| crystal | symmetry | case | theory | remark | result | lab value |
|---|---|---|---|---|---|---|
| rutile HfO2 | P42/mnm | - | HSE06 hybrid DFT | - | calculated band-gap energy 5.8 eV | HfO2 (phase not stated): band gap 6.07 eV |
| monoclinic Sb4GaVS10 | Cm, no. 8 | - | DFT (PBE) | without LO-TO splitting | top zone-centre optical mode 456 cm-1 | - |
| cubic LaC6 | Pm-3m, no. 221 | on the lattice of LaB6 | r2SCAN+rVV10 | doubtful | density of states N(E) averaged over approximately EF ± 0.2 eV 0.366 states/eV per atom | - |
| trigonal ordered MoSe1.5Te0.5 | P3m1, no. 156 | +0.75% biaxial strain in the (0001) plane | LDA (VWN) | - | hole eff. mass (directional harmonic avg.) 1.091 m_0 | - |
| tetragonal Ru2Ge3 | P-4c2, no. 116 | +0.75% biaxial strain in the (001) plane | r2SCAN meta-GGA | - | volume per atom 15 Å³ per atom | unstrained Ru2Ge3 (P-4c2): volume 14.76 Å³/atom (diffraction) |
| trigonal zinc silicon nitride | P3m1, no. 156 | at 9 GPa | GW (G0W0@PBEsol) | - | calculated Eg (direct) 2.090 eV | - |
| ZrSiO4 | Cm | - | B3LYP | - | calculated band-gap energy 6.6 eV | ZrSiO4 (I41/amd): band gap 7.1 eV (estimate from synchrotron-excited luminescence spectra) |
| orthorhombic GaAlBN3 | Cmcm, no. 63 | - | DFT-LDA | doubtful: it includes the strain energy of another functional's geometry | E_form -0.8 eV per atom | - |
| Ge2Y2Te5 | P-3m1 | - | GLLB-SC | - | hole eff. mass (directional harmonic avg.) 1.949 m_0 | - |
| tetragonal Li2PdH4 | I4/mmm, no. 139 | - | DFT (PBE) | - | volume per atom 9 Å³ per atom | - |
| SnCdS2 | P4/mmm | +1% uniaxial strain along [100] | DFT (PBEsol) | - | calculated band-gap energy 0.0 eV | - |
| tetragonal KLaTi2O6 | P4/mmm, no. 123 | -3% uniaxial strain along [100] | PET-OMat-S (machine-learned potential) | - | strain energy per atom 9.330 meV per atom; applied uniaxial stress (σ > 0 for tension) -8.389 GPa | - |
| hexagonal ordered Sn0.5Ge0.5 | P63mc, no. 186 | - | DFT-LDA | - | density of states N(E) averaged over approximately EF ± 0.2 eV 0.047 states/eV per atom | - |
| orthorhombic K4NaAgCl6 | Cmmm, no. 65 | +1.12% shear strain between [010] and [001] | DFT (PBE) | - | average electron effective mass 0.52 m_0 | - |
| zinc-blende gallium(III) phosphide | - | -1% uniaxial strain along [110] | r2SCAN meta-GGA | - | hole eff. mass (directional harmonic avg.) 0.247 m_0; strain energy per atom 1.023 meV per atom; applied uniaxial stress (σ > 0 for tension) -1.540 GPa | unstrained GaP (cubic, F-43m): hole mass 0.6 m_e |
| fcc titanium | - | +3% biaxial strain in the (110) plane | GFN1-xTB (tight binding) | - | volume per atom 19 Å³ per atom | unstrained Ti (P63/mmc): volume 17.64 Å³/atom (diffraction) |
| monoclinic V3CrO8 | C2/m, no. 12 | -1.5% biaxial strain in the (100) plane | DFT (PBE) | - | volume per atom 10 Å³ per atom | - |
| beta-tungsten monoboride | - | at 10 GPa | MS2 | - | density of states N(E) averaged over approximately EF ± 0.2 eV 0.382 states/eV per atom; mean Fermi speed 6.927 10⁵ m/s | - |
| Na2CdPb | F-43m | - | DFT (PBEsol) | - | volume per atom 25 Å³ per atom | volume 25.22 Å³/atom (diffraction) |
| L10 NiFe | P4/mmm | - | PET-OMat-S (machine-learned potential) | - | lowest zone-centre optic mode frequency (negative when imaginary) 203.2 cm-1 | - |
| tetragonal ordered Si0.5Ge0.5 | I-4m2, no. 119 | at 2 GPa | r2SCAN meta-GGA | - | density of states N(E) averaged over approximately EF ± 0.2 eV 0.332 states/eV per atom; mean Fermi speed 13.80 10⁵ m/s; relative enthalpy (H − H_wurtzite) 362.9 meV per atom | - |
| tetragonal NbMoRu2 | P4/mmm, no. 123 | +1.5% biaxial strain in the (100) plane | MS2 | doubtful | strain energy per atom 10.12 meV per atom | - |
| hexagonal ordered In0.5Ga0.5Se0.5Te0.5 | P-6m2, no. 187 | - | PBE+D3(BJ) | - | volume per atom 29 Å³ per atom | - |
| orthorhombic TiNbRu4IrAl3 | Amm2, no. 38 | -2.25% biaxial strain in the (100) plane | r2SCAN meta-GGA | doubtful | density of states N(E) averaged over approximately EF ± 0.2 eV 0.360 states/eV per atom | - |
| cubic titanium orthosilicate | F-43m, no. 216 | - | WC | - | E_form -2.9 eV per atom | - |
| trigonal Hf2ZrCN2 | P-3m1, no. 164 | - | DFT (PBE) | - | density of states N(E) averaged over approximately EF ± 0.2 eV 0.278 states/eV per atom | - |
| cubic BaSnO3 | Pm-3m | at 4 GPa | rigid-ion Morse (force field) | - | volume per atom 14 Å³ per atom | BaSnO3 (Pm-3m) at ambient pressure: volume 13.87 Å³/atom (diffraction) |
| CdZnPt2F12 | P-1 | -3% biaxial strain in the (001) plane | DFT (PBE) | - | volume per atom 14 Å³ per atom | - |
| MoSSe | P63mc | +1.6% uniaxial strain along [1-100] | GW (G0W0@PBE) | doubtful | calculated Eg (direct) 2.109 eV | - |
| trigonal TiPbCSn | P3m1, no. 156 | - | DFT (PBE) | - | magnetic moment 0.3 μ_B/atom | - |
| rutile germania | - | -2% biaxial strain in the (001) plane | DFT (PBE) | - | hole eff. mass (directional harmonic avg.) 1.266 m_0; strain energy per atom 8.626 meV per atom; average of the two in-plane principal stresses (tension taken as positive) -6.989 GPa | - |
| SnS2 | Fm-3m | - | PW91 | - | volume per atom 23 Å³ per atom | - |